Task: estimate the hybrid DFT (HSE06) result for a freestanding sheet of GeBi₂Te₄ (space group R3m) (1 layer).
Answer: computed smallest direct gap 0.852 eV
In the lab, bulk GeBi2Te4 (alloy, R-3m) shows a band gap of 0.18 eV (10 K, photon-energy-dependent ARPES).

Task: estimate the WC result for neutral Ga on the Al site (Ga_{Al}) in AlGa₃P₂As₂ (space group R3m) (32-atom cell, from the pure elements) (remark: doubtful: it includes the strain energy of another functional's geometry).
Answer: defect formation energy 0.3 eV

Task: estimate the DFT (PBE) result for CsBe2BO3F2 (space group R32).
Answer: lattice constant a 4.486 Å and lattice constant c 21.84 Å
Measurements on it find a = 4.439, c = 21.125 Å (single crystal).

Q: What does DFT (PBE) give for Y2Sc4InGaN8 (space group Fmm2)?
A: The mean electron mass is 0.28 electron masses.

Q: What does DFT (PBE) give for MoNb₂TiN₄ (space group P6̄m2)?
A: The lattice constant a is 2.901 Å, the lattice constant c is 11.43 Å, the density is 7.684 g/cm³, the mean distance to the nearest neighbour is 2.170 Å and the shortest distance between two atoms is 2.151 Å.

Q: What does DFT (r2SCAN) give for the (001) surface of rutile-type zirconium(IV) oxide (8.1 Å film)?
A: The electron affinity is 1.9 eV.
Experimentally, ZrO2 (phase not stated) has an electron affinity of 2.5 eV.

Q: What does DFT (PBE) give for Sn₇CuHf₁₀ (space group P3̄1m)?
A: The density of states within about 0.4 eV of the Fermi level is 0.602 states/eV per atom.

Task: estimate the DFT-LDA result for NbMoW (space group P-3m1).
Answer: density of states within about 0.4 eV of the Fermi level 0.519 states/eV per atom and energy of mixing from NbMo2 and NbW2 in the P-3m1 structure -0.192 meV/atom

Q: What does DFT (PBE) give for the (100) surface of NbPSe (space group Immm) (5.1 Å film)?
A: The work function is 4.6 eV.

Q: What does PBE+D3(BJ) give for the (010) surface of CsGeBr2Cl (space group Cm) (4.0 Å film)?
A: The ionization potential is 5.7 eV.

Task: estimate the MACE-MPA-0 (machine-learned potential) result for Zr₃Hf₂CN₄ (space group R3̄m).
Answer: energy of formation -1.6 eV per atom

Q: What does WC give for the (010) surface of ordered GeSe₀.₅Te₀.₅ (space group Cm) (6.1 Å film) (remark: doubtful: it includes the strain energy of another functional's geometry)?
A: The surface energy is 0.5 J/m².

Q: What does WC give for Ag₈K₂Te₃Se₃ (space group Pmm2)?
A: The density of states within about 0.4 eV of the Fermi level is 0.345 states/eV per atom.

Q: What does DFT (r2SCAN) give for a C substitutional on N (C_{N}) (next to 3 Al and 1 Ga) in Al₂Ga₃InN₆ (space group Cm) (1 in 18)?
A: The lattice constant a is 11.88 Å, the lattice constant b is 3.227 Å, the lattice constant c is 7.665 Å, the mean distance from the doped site to its 4 nearest neighbours is 1.979 Å and the change in volume per atom is 0.942 %.

Q: What does r2SCAN+rVV10 give for a neutral missing Sb atom (v_{Sb}) in rhombohedral diantimony triselenide (space group R3̄m) (35-atom cell, Se-rich) (remark: doubtful: it includes the strain energy of another functional's geometry)?
A: The defect formation energy is 0.8 eV.

Q: What does PBE+D3(BJ) give for Pt8S4SbSe11 (space group P3m1)?
A: The lattice constant a is 7.479 Å and the lattice constant c is 9.559 Å.